Rh1 Sn1 Sr1(100) (space group P4/nmm), 11.2 Å thick film
functional: HSE06 hybrid DFT
theoretical energy gap: 0.00 eV

Bi2 Ti1(100) (space group Fddd), 4.3 Å thick film
functional: r²SCAN+SOC
theoretical energy gap: 0.00 eV

Ba2 O1 P2 Sr2 (space group I4/mmm)
functional: sX-LDA
theoretical energy gap: 0.87 eV

Ag1 Au1 Zr2 (space group P4/mmm)
functional: HSEsol+SOC
theoretical energy gap: 0.00 eV

Al3 In2 Li1 S4 Se4 (space group P-4)
functional: r2SCAN meta-GGA
theoretical energy gap: 2.19 eV

Ca2NBr (space group R-3m), (11-20) surface, 7.3 Å film
functional: GGA-PBEsol
theoretical energy gap: 1.27 eV

Ti2VSi2Ge (space group Cmmm), (010) surface, 8.6 Å film
functional: optB88-vdW
theoretical energy gap: 0.00 eV

Ag1 Cs2 Cu1 Na4 O4 (space group Cmmm)
functional: rSCAN
theoretical energy gap: 1.99 eV

Cl6 Cs1 Li1 Te1(11-20) (space group P312), 6.6 Å thick film
functional: HSE03
theoretical energy gap: 2.45 eV

Cu2 Nb1, slab cut parallel to the (110) plane, approx. thickness: 10 Å, orientation: {100} (parent cubic basis)
functional: HSE06 hybrid DFT
theoretical energy gap: 0.00 eV

In1 O3 Y1(001) (space group Pnma), 5.5 Å thick film
functional: HSE06 hybrid DFT
theoretical energy gap: 3.39 eV
expt.: bulk In1 O3 Y1 (P63cm): band gap 3.8 eV (powder, diffuse reflectance edge)

Ca2 H1 N1 (space group Fd-3m)
functional: GGA-PBEsol
theoretical energy gap: 1.65 eV

Ga1 Nb1 Pd1(110) (space group I4mm), 12.3 Å thick film
functional: HISS
theoretical energy gap: 0.00 eV

Au1 Ba1 Ga2(001) (space group Cmcm), 10.8 Å thick film
functional: WC
theoretical energy gap: 0.00 eV

Ba1 Ca1 Si1(100) (space group Pnma), 4.2 Å thick film
functional: HSE06 hybrid DFT
theoretical energy gap: 0.59 eV

Al4 Pt2 Rh1 Ru1 (space group P4mm)
functional: HSE06 hybrid DFT
theoretical energy gap: 0.00 eV

Sn2TiS4TeSe (space group Cm)
functional: HSE06+D3(BJ)
theoretical energy gap: 0.00 eV

Ag1 Al3 Ti2(010) (space group Cmmm), 12.4 Å thick film
functional: r2SCAN meta-GGA
theoretical energy gap: 0.00 eV

Ca1 Cl1 P1 S2 Zn3 (space group Immm)
functional: r2SCAN meta-GGA
theoretical energy gap: 0.00 eV

C2 Hf1 N2 Ti3(11-20) (space group R3m), 6.1 Å thick film
functional: HSE06 hybrid DFT
theoretical energy gap: 0.00 eV

Cu2 S1 Se3 Si1 Zn1(010) (space group Cm), 11.5 Å thick film
functional: HSE06 hybrid DFT
theoretical energy gap: 2.20 eV

Al1 Y1 (space group Cmcm)
functional: HSE12+SOC
theoretical energy gap: 0.00 eV

Cr2 Ga1 N1 (space group R3m)
functional: HSE06 hybrid DFT
theoretical energy gap: 0.00 eV

Al1 Ga1 Pt1 Sc1 (space group Cmc21)
functional: optB88-vdW
theoretical energy gap: 0.00 eV

P1 S2 Ti2 (space group R-3m)
functional: HSE06+D3(BJ)
theoretical energy gap: 0.00 eV

Ca1 O3 Ti1 (space group R-3)
functional: DFT-LDA
theoretical energy gap: 3.68 eV
expt.: Ca1 O3 Ti1 (orthorhombic, Pnma): band gap 3.6 eV

TiIr5 (space group Cmmm), (010) surface, 11.6 Å film
functional: HSE06 hybrid DFT
theoretical energy gap: 0.00 eV

ZrTiAg, (101) film, about 10 Å thick
functional: BEEF-vdW
theoretical energy gap: 0.00 eV

LaCo2Ga5 (space group Immm), (100) surface, 7.9 Å film
functional: BEEF-vdW
theoretical energy gap: 0.00 eV

Hg1 P1 Sb1 Sn3(010) (space group P21/m), 7.9 Å thick film
functional: HSE06 hybrid DFT
theoretical energy gap: 0.00 eV

Mn3Sn (space group P63/mmc), (0001) surface, 4.2 Å film
functional: DFT-LDA
theoretical energy gap: 0.00 eV

Ag5 Ga6 Mg1 (space group C2/m)
functional: r2SCAN meta-GGA
theoretical energy gap: 0.00 eV